Simulation summary

Q: What does SevenNet-l3i5+D3(BJ) (machine-learned potential) give for LaYO$_2$F$_2$ (P4mm) (remark: doubtful: the cell and its end members may not have kept one structure)?
A: The energy of mixing from YOF and LaOF in the P4/nmm structure is 19.70 meV/atom.

Task: estimate the rev-vdW-DF2 result for Ba2IrZnN (P4/mmm).
Answer: density of states within about 0.2 eV of the Fermi level 0.482 states/eV per atom

Q: What does r2SCAN+rVV10 give for Ga$_3$VO$_7$ (R3m)?
A: The formation energy is -2.24 eV/atom.

Task: estimate the r2SCAN+rVV10 result for Li$_2$TeI$_6$ (P$\bar{3}$1m).
Answer: formation energy -0.97 eV/atom

Task: estimate the AM05 result for Mg$_8$Ir$_2$MnCu (P422) (remark: not the ground state).
Answer: net magnetic moment 0.36 μB/atom

Task: estimate the GGA-PBEsol result for Sc$_2$PN (P4/mmm) (at 3 gigapascals).
Answer: volume 14.5 Å³/atom

Q: What does r²SCAN give for SrRu$_2$O$_6$ (P$\bar{3}$1m) ((10$\bar{1}$0) in-plane biaxial strain of +0.8%)?
A: The lowest optical phonon at the zone centre (negative if imaginary) is 105.8 cm⁻¹.

Task: estimate the r²SCAN result for InGa$_2$P$_3$ (P6$_3$mc).
Answer: lattice constant a 3.946 Å, lattice constant c 19.61 Å, density 4.359 g/cm³ and mean distance to the nearest neighbour 2.392 Å

Q: What does GGA-PBEsol give for In$_3$GaP$_3$As (Pm) (at 6 gigapascals)?
A: The calculated band gap is 0.79 eV.

Task: estimate the DD-PBE0 result for MgZn$_4$SSe$_4$ (R3m) (at 3 gigapascals).
Answer: calculated band gap 2.85 eV

Task: estimate the GGA-PBEsol result for Ca$_2$AgAuO$_4$ (C2/m).
Answer: calculated smallest direct gap 1.283 eV

Task: estimate the GGA-PBEsol result for Y4RuCo (I422).
Answer: bulk modulus 76 GPa

Task: estimate the DFT-LDA result for CdScAu2Si2 (P-6m2).
Answer: formation energy -0.49 eV/atom

Q: What does SevenNet-l3i5 (machine-learned potential) give for HfTaTi$_4$ (C2/m)?
A: The volume is 18.3 Å³/atom.

Task: estimate the GGA-PBEsol result for CsScO$_2$ (P6$_3$/mmc).
Answer: bulk modulus 103 GPa

Q: What does MS2 give for Cu$_2$ZnI$_4$ (I$\bar{4}$2m)?
A: The hole mass (harmonic mean over directions) is 0.729 m_e.

Task: estimate the DFT-LDA result for Sc$_2$PBi (P6$_3$/mmc).
Answer: lowest optical phonon at the zone centre (negative if imaginary) 55.65 cm⁻¹

Q: What does r²SCAN give for BaSrFeTaO$_6$ (F$\bar{4}$3m) (remark: not the ground state)?
A: The volume is 13.0 Å³/atom.

Q: What does PET-OMat-S (machine-learned potential) give for Pt (Fm-3m) (+2% uniaxial strain along [001])?
A: The energy relative to the unstrained cell is 1.751 meV/atom and the uniaxial stress, positive in tension is 1.820 GPa.

Q: What does LDA+U give for FeVF6 (Fm-3m) (on the lattice of FeNbF6)?
A: The calculated band gap is 0.00 eV.

Task: estimate the PBEsol on HSE06 bands with spin–orbit coupling result for B4 zinc monoxide.
Answer: electron mobility at 300 K (mean over directions) 356.3 cm²/(V s), electron mobility at 300 K (in the basal plane) 384.2 cm²/(V s) and electron mobility at 300 K (along c) 300.4 cm²/(V s)
When it is measured, the electron mobility is 200 cm²/(V s) (wurtzite, bulk), the electron mobility is 150 cm²/(V s) (hexagonal, single crystal, 9.3e+16 carriers per cm³, in the basal plane, Hall mobility, hydrothermal, n-type) and the electron mobility is 167 cm²/(V s) (hexagonal, single crystal, 9.3e+16 carriers per cm³, along c, Hall mobility, hydrothermal, n-type).

Task: estimate the SG4 result for Ca$_3$AlO (Pm$\bar{3}$m).
Answer: density of states within about 0.4 eV of the Fermi level 0.555 states/eV per atom

Q: What does GGA-PBEsol give for MnNiO2 (Cmmm)?
A: The volume is 9.4 Å³/atom.

Task: estimate the MS1 result for SrMg2Cu2 (I4/mmm).
Answer: calculated band gap 0.00 eV

Task: estimate the GGA-PBEsol result for Fe$_6$ZnGe (P4/mmm).
Answer: formation energy -0.06 eV/atom

Q: What does GGA-PBEsol give for BaZrO3 (I4/mcm) (+3% biaxial strain in the (001) plane) (remark: without LO-TO splitting)?
A: The highest zone-center phonon frequency is 769 cm-1.
Measurements on unstrained BaZrO3 (cubic perovskite, Pm-3m) find a highest zone-centre phonon of 516 cm⁻¹ (single crystal, infrared reflectivity with Kramers-Kronig analysis).

Task: estimate the HISS result for La4CSeS2 (P2/m) (on the lattice of Y4CSeS2).
Answer: density of states within about 0.2 eV of the Fermi level 0.224 states/eV per atom

Task: estimate the r2SCAN+SOC result for Sr4PN3 (Cm).
Answer: formation energy -0.72 eV/atom

Task: estimate the AM05 result for BaMgAu$_2$ (R$\bar{3}$m) (remark: without LO-TO splitting).
Answer: highest zone-center phonon frequency 267 cm-1

Q: What does r²SCAN give for LaZnAl (Imma)?
A: The formation energy is -0.46 eV/atom.

Task: estimate the r²SCAN result for vacancy-ordered double perovskite caesium hexachloroplumbate(IV) (Fm$\bar{3}$m).
Answer: volume 32.6 Å³/atom
Experimentally, Cs2PbCl6 (Fm-3m) has a volume of 31.57 Å³/atom (diffraction).

Task: estimate the revTPSS result for CuIn$_2$PSe$_2$ (I$\bar{4}$m2) (at 2 gigapascals).
Answer: volume 24.3 Å³/atom